PBE gives HfZrO4 (P-4m2) (at 6 GPa) (remark: doubtful) an orientationally averaged effective hole mass (harmonic average) of 1.671 m₀.

PBE predicts that MgB2TiO6 (R-3) (+1.6% biaxial strain in the (11-20) plane, other dimensions held) has a mean distance to the closest neighbouring atom of 1.529 angstrom, a shortest O–X distance (X in the first shell) of 1.390 angstrom and a largest O–ligand distance in the first coordination shell of 1.392 angstrom.

PET-OMat-S (machine-learned potential) predicts that YCo3B2 (P6/mmm) (+3% biaxial strain in the (0001) plane) has an E_strain of 11.94 meV per atom and an average in-plane stress (tensile positive) of 6.177 GPa.

PBE gives monoclinic RuNiCu₂ (Cm, No. 8) (+2% biaxial strain in the (100) plane, other dimensions held) a net spin moment of 0.2 μB/atom.

PBEsol gives tetragonal Pb₂TiFeO₆ (P4/mmm, No. 123) a volumetric mass density of 8.797 g/cm³, a mean distance to the closest neighbouring atom of 2.065 angstrom, a cell parameter a of 3.897 angstrom, a cell length c of 7.633 angstrom and a ⟨d⟩ from the Pb site to its 12 NNs of 2.737 angstrom.

PW91 predicts that an ultrathin sheet of H₂MnO₂ (+1% biaxial strain in its plane) (remark: without LO-TO splitting) has a highest-frequency Γ mode without LO–TO splitting of 3650 1/cm.

MS2 gives an ultrathin sheet of Bi₂Te₃ (+1% biaxial strain in its plane) an electron affinity of 4.6 eV.

PBEsol gives tetragonal Ni₃Al₂ (P4/mmm, No. 123) (+2.25% biaxial strain in the (001) plane, other dimensions held) a mean distance to the closest neighbouring atom of 2.486 angstrom, a shortest Al–X distance (X in the first shell) of 2.458 angstrom and a largest Al–ligand distance in the first coordination shell of 2.943 angstrom.

PBE+D3(BJ) gives trigonal Cd₂ZnS₂Se (P3m1, No. 156) a C33 of 100.2 GPa, a C44 of 13.39 GPa, a Voigt-Reuss-Hill Poisson ratio ν_VRH of 0.364, an isotropic aggregate VP of 4.036 km/s, a transverse elastic wave velocity in the polycrystal of 1.865 km/s and a θD^el of 215.4 K.

LDA predicts that cubic KMoAl₂F₆ (Fm-3m, No. 225) has a max. atomic spin moment ms of 2.347 μB.

In experiments on CoFe (Pm-3m), the volume is 11.66 Å³/atom (diffraction). LDA gives B2 CoFe (Pm-3m) a volume of 11 Å³ per atom.

PET-MAD-S 1.6+D3(BJ) (machine-learned potential) predicts that 1T-SnSe2 (P-3m1) (remark: without LO-TO splitting) has a highest-frequency Γ mode without LO–TO splitting of 253 1/cm.